Computed values

Compound, Space group, Case, Functional, Remark, Result, measured
strontium nitride iodide (Sr2NI), R-3m, -, DFT-PBE, -, formation enthalpy -1.1 eV per atom, -
Pb3ZrTi2O9, Cmmm, -, DFT-PBE, doubtful, hole effective mass mh* harmonically averaged over directions 0.494 m0, -
boron monophosphide (BP), P-6m2, -, rev-vdW-DF2, -, lowest ω_opt(Γ) (< 0 if imaginary) 42.69 cm⁻¹, -
ordered Ga0.5Al0.5N, P3m1, (0001) in-plane biaxial strain of -1%, PET-OMat-S (machine-learned potential), -, atomic volume 11 Å³ per atom, -
PtFe, P4/mmm, on the lattice of NiFe, DFT-PBE, -, DOS within ~0.2 eV of EF 0.676 states/eV per atom; average Fermi velocity 4.864 10⁵ m/s; spin polarization near the Fermi level 5.85 %; largest atomic spin magnetic moment 2.675 Bohr magnetons, "unstrained PtFe (CuAuI type, P4/mmm): ordered moment 2.8 μB (for Fe, 300 K, atomically ordered)"
ZnO, F-43m, +3.6% shear strain between [001] and [110], MACE-MPA-0 (machine-learned potential), without LO-TO splitting, highest optical phonon frequency at Γ 357 cm⁻¹, "unstrained ZnO (P63mc): highest zone-centre phonon 551.7 cm⁻¹ (single crystal, 10 K, inelastic neutron scattering)"
HfZrMoN3, Imm2, -, MACE-MPA-0 (machine-learned potential), -, bulk elastic modulus 239 GPa, -
YGaN2, P-4m2, -, DFT (LDA), -, atomic volume 14 Å³ per atom, -